Task: estimate the r2SCAN, averaged at 300 K result for Ni2Cr2S5 (C2/m, monoclinic).
Answer: mean hole mass 1.23 mₑ

Experimentally, Ba2BiSbO6 (C2/m) has a volume of 15.54 Å³/atom (diffraction).
Task: estimate the DFT-r2SCAN result for Ba2BiSbO6 (C2/m).
Answer: volume 15.7 Å³ per atom

Q: What does at 1064 nm, r2SCAN carried to HSE06's gap by Miller's rule give for rubidium bromate (RbBrO3) (R3m, rhombohedral) (wavelength: 1064)?
A: The phase-matched effective d at 1064 nm in the best direction is 1.08 pm/V, the phase-matched d²/n³ at 1064 nm is 0.263 pm²/V², the powder's d at 1064 nm is 1.62 pm/V and the largest d for like polarisations at 1064 nm is 2.09 pm/V.

Task: estimate the derived from G0W0@r2SCAN result for Na2Li2CaP2 (R-3m) (start: r²SCAN).
Answer: calculated mismatch between the G0W0 gap and 2.3 eV 0.14 eV

Q: What does DFT-r2SCAN give for ZnRh2O4 (Fd-3m) (temperature: 300)?
A: The lattice thermal conductivity in its best direction at 300 K by the Boltzmann equation in r2SCAN is 52.57 W/(m K), the mean lattice thermal conductivity with one isotope of each element at 300 K by the Boltzmann equation in r2SCAN is 54.78 W/(m K), the share of the heat-carrying phonons' scattering that is by four-phonon collisions at 300 K by the Boltzmann equation in r2SCAN is 6 % and the free path beyond which half of the heat is carried at 300 K by the Boltzmann equation in r2SCAN is 180.9 nm.

Q: What does DFT-r2SCAN give for Li3In2Sn (P-3m1, trigonal)?
A: The net moment is 0.00 μB per atom.

Q: What does DFT-PBEsol give for NaSrAu4 (Imm2, orthorhombic)?
A: The volume is 22.6 Å³ per atom.

Task: estimate the DFT-r2SCAN result for Cd(OH)Br (Pnma).
Answer: hole mass in the heaviest direction 26.45 mₑ, density-of-states mass of the holes 2.89 mₑ, holes' distance to the next band at their edge 0.07 eV, holes' least distance to the next band, among the states near their edge 0.00 eV and mean electron mass within the layers 0.29 mₑ

Task: estimate the r2SCAN+rVV10 result for Cs2SF6 (R3m, rhombohedral).
Answer: energy of formation -2.30 eV per atom

Task: estimate the DFT-r2SCAN result for Zn2(BO3)(OH) (P21, monoclinic).
Answer: electronic permittivity by r2SCAN 2.80

Q: What does DFT-r2SCAN give for W3Re2B4C3 (P3m1, trigonal)?
A: The energy of formation is -0.27 eV per atom.

Task: estimate the r2SCAN+rVV10 result for LiCu5Be(BF4)F12 (P1, triclinic).
Answer: volume 10.8 Å³ per atom

Q: What does DFT-HSE06 give for BiMg2InO6 (R3, rhombohedral)?
A: The calculated band gap is 2.77 eV.

Task: estimate the DFT-r2SCAN result for Th2N2S (P-3m1, trigonal).
Answer: energy of formation -2.27 eV per atom

Task: estimate the r2SCAN+rVV10 result for RaIF (P4/nmm, tetragonal).
Answer: energy of formation -3.17 eV per atom

Task: estimate the isotropic Eliashberg theory in PBEsol result for Ti6PdSb (Pm-3, cubic).
Answer: superconducting temperature by isotropic Eliashberg theory 1.8 K

Experimentally, ZrNiSn (F-43m) has a density of 7.81 g/cm³ (MgAgAs type, X-ray density, X-ray powder diffraction).
Q: What does DFT-r2SCAN give for half-Heusler zirconium nickel tin (F-43m, cubic)?
A: The density is 7.81 g/cm³ and the cohesive energy is 5.29 eV/atom.

Task: estimate the DFT-HSE06 result for GaAlBr2Cl2 (Fmm2, orthorhombic).
Answer: calculated least direct gap 4.67 eV

When SnS (Pnma) is measured, the cohesive energy is 682 kJ/mol, or 3.53 eV per atom (heats of formation). When SnS (herzenbergite, Pnma) is measured, the density is 5.22 g/cm³.
Task: estimate the DFT-r2SCAN result for SnS (P1).
Answer: density 4.75 g/cm³ and cohesive energy 3.57 eV/atom

Q: What does PBEsol, at 300 K with vibrations give for Zr5ZnSn3 (P63/mcm, hexagonal)?
A: The volume at 300 K with vibrations by PBEsol is 20.87 Å³ per atom.

Task: estimate the DFT-r2SCAN result for Y4NbTe5 (I4/m, tetragonal).
Answer: energy of formation -1.18 eV per atom

Task: estimate the r2SCAN+rVV10 result for CsCdSb (P213).
Answer: density 5.20 g/cm³ and cohesive energy 2.10 eV/atom

Task: estimate the r2SCAN, for the best-conducting or the mean polarisation result for NiGa (P6/mmm, hexagonal) (remark: above a zero of ε1 at 3.77 eV that is too damped to count).
Answer: energy of the lowest plasmon for the best-conducting or the mean polarisation 14.85 eV

Q: What does DFT-r2SCAN give for Mg6NiZn2 (P-62m) (no spin)?
A: The density is 3.39 g/cm³, the cohesive energy is 2.06 eV/atom and the states at Fermi level is 0.342 per eV per atom.